{"formula": "monoclinic Ir₆TiHfSc₄", "sg": "C2/m", "case": "biaxially strained by -0.5% in the (100) plane", "xc": "DFT (r2SCAN)", "density of states within about 0.4 eV of the Fermi level [states/eV per atom]": 0.453, "energy relative to the unstrained cell [meV/atom]": 0.925, "mean in-plane stress, positive in tension [GPa]": -1.690}
{"formula": "cubic Ti₄Si₃C", "sg": "Pm3̄m", "xc": "DFT (r2SCAN)", "density of states within about 0.4 eV of the Fermi level [states/eV per atom]": 0.267, "highest zone-centre vibration of the computed cell [cm⁻¹]": 463.2}
{"formula": "monoclinic CrVNb₄C₂N₄", "sg": "Cm", "case": "+3% equibiaxial strain in (100), other strain components zero", "xc": "DFT (r2SCAN)", "density of states within about 0.4 eV of the Fermi level [states/eV per atom]": 0.401, "energy relative to the unstrained cell [meV/atom]": 43.12, "mean in-plane stress, positive in tension [GPa]": 21.05}
{"formula": "HfTiNb2Se8", "sg": "C2/m", "xc": "DFT (r2SCAN)", "density of states within about 0.4 eV of the Fermi level [states/eV per atom]": 0.470}
{"formula": "monoclinic Al₂AuPd₃Mg₄", "sg": "C2", "xc": "DFT-PBEsol", "density of states within about 0.4 eV of the Fermi level [states/eV per atom]": 0.355, "shear modulus (Hill average) [GPa]": 37.77, "Young's modulus (Hill average) [GPa]": 99.61, "highest zone-centre vibration of the computed cell [cm⁻¹]": 393.1, "energy of mixing from Mg2Pd2Al and Mg2Au2Al in the Immm structure [meV/atom]": -9.500, "Poisson's ratio (Hill average)": 0.319}
{"formula": "cubic RuO₂", "sg": "Pa3̄", "xc": "OFR2", "density of states within about 0.4 eV of the Fermi level [states/eV per atom]": 0.531}
{"formula": "tetragonal Al₂Co₃Fe", "sg": "P4/mmm", "xc": "DFT (r2SCAN)", "density of states within about 0.4 eV of the Fermi level [states/eV per atom]": 0.281, "spin polarisation near the Fermi level [%]": 16.27, "largest spin moment on one atom [μB]": 3.048}
{"formula": "Fe4AlGa3Ge4", "sg": "I4mm", "xc": "DFT (r2SCAN)", "density of states within about 0.4 eV of the Fermi level [states/eV per atom]": 0.517, "highest zone-centre vibration of the computed cell [cm⁻¹]": 365.4, "energy of mixing from FeAlGe and FeGaGe in the P4/nmm structure [meV/atom]": -0.324}
{"formula": "spinel V₂MgO₄", "sg": "Fd3̄m", "xc": "DFT (LDA)", "remark": "not the ground state", "density of states within about 0.4 eV of the Fermi level [states/eV per atom]": 0.718, "spin polarisation near the Fermi level [%]": 55.45, "largest spin moment on one atom [μB]": 1.329, "measured": "ordered moment 0.47 μB (for V, the component along c, at a low temperature, by neutron diffraction, on a single crystal)"}
{"formula": "trigonal Ag₂InY₃", "sg": "P3̄m1", "xc": "DFT (r2SCAN)", "density of states within about 0.4 eV of the Fermi level [states/eV per atom]": 0.752}
{"formula": "Au4Ca4BiSb3", "sg": "P-43m", "xc": "DFT (r2SCAN)", "density of states within about 0.4 eV of the Fermi level [states/eV per atom]": 0.076, "highest zone-centre vibration of the computed cell [cm⁻¹]": 204.3, "energy of mixing from AuCaBi and AuCaSb in the F-43m structure [meV/atom]": 1.840}
{"formula": "Hf4Sn2Bi3Sb3", "sg": "Fmm2", "xc": "hybrid DFT (HSE06)", "density of states within about 0.4 eV of the Fermi level [states/eV per atom]": 0.299, "energy of mixing from Hf2SnSb3 and Hf2SnBi3 in the P-4m2 structure [meV/atom]": 28.27}
{"formula": "PtMg2", "sg": "Fm-3m", "xc": "DFT (LDA)", "remark": "doubtful", "density of states within about 0.4 eV of the Fermi level [states/eV per atom]": 0.312}
{"formula": "Nb3Bi", "sg": "Pm-3n", "xc": "rev-vdW-DF2", "density of states within about 0.4 eV of the Fermi level [states/eV per atom]": 0.708, "highest zone-centre vibration of the computed cell [cm⁻¹]": 203.2}
{"formula": "tetragonal Ti₂ZrHf₃N₆", "sg": "P4/mmm", "xc": "r2SCAN+SOC", "density of states within about 0.4 eV of the Fermi level [states/eV per atom]": 0.373}
{"formula": "monoclinic Be₂SrBa₃As₄", "sg": "Cm", "xc": "WC", "density of states within about 0.4 eV of the Fermi level [states/eV per atom]": 0.138}